Calculated properties

## hexagonal Au2 Ba1 Cu3 in P6/mmm
DFT-LDA results
volume per atom: 18 Å³/atom

## triclinic Ba2 La1 O6 Ru1 in P-1
r2SCAN+rVV10 results
remark: not the ground state
net spin moment: 0.3 Bohr magnetons per atom

## AgBS2 in C2/c, -2% biaxial strain in the (001) plane
HSE06+D3 results
unit-cell parameter a: 7.360 Å
cell parameter along the b axis: 8.931 Å
unit-cell parameter c: 5.196 Å
mass density: 3.938 g/cm³
average nearest-neighbor distance: 2.027 Å
minimum distance from Ag to its nearest neighbors: 2.397 Å

## KSrBiBr6 in P312
GGA-PBEsol results
volume per atom: 39 Å³/atom

## orthorhombic ordered InP₀.₂₅As₀.₂₅Sb₀.₅ in Pmm2, at 6 GPa
r²SCAN results
remark: without LO-TO splitting
highest phonon wavenumber at q = 0 (without LO–TO splitting): 325 cm^-1

## VCo3Al2 in P4/mmm
DFT-LDA results
electronic DOS in a window of about ±0.2 eV centered on the Fermi energy: 1.149 states/eV per atom
spin polarisation near the Fermi level: 15.17 %
largest local magnetic moment (spin contribution): 0.390 μ_B

## scheelite-type LuVO4 in I41/a, at 20 GPa
r²SCAN results
softest optical mode frequency at q = 0 (negative if unstable): 127.8 cm^-1

## TeO3 in R-3c, at 2 GPa
HSEsol results
calculated energy gap: 3.0 eV
experiment: TeO3 (VF3-type rhombohedral (phase I, beta-TeO3), R-3c) at ambient pressure: band gap 3.25 eV (powder)

## monoclinic Mg6 S5 Te1 in Cm
r2SCAN+D3(BJ) results
unit-cell parameter a: 7.311 Å
cell parameter along the b axis: 12.59 Å
unit-cell parameter c: 7.022 Å
mass density: 2.395 g/cm³
average nearest-neighbor distance: 2.450 Å
β angle of the conventional unit cell: 111.4 °

## HgGeS in P3m1, -2.4% biaxial strain in the (0001) plane
HSE results
calculated direct gap E_g,dir: 1.299 eV

## orthorhombic C1 Hf1 N3 Nb3 in Amm2
r²SCAN results
volume per atom: 11 Å³/atom

## tetragonal Ba1 Ge2 La1 Rh2 in P4mm
r2SCAN+SOC results
electronic DOS in a window of about ±0.2 eV centered on the Fermi energy: 0.593 states/eV per atom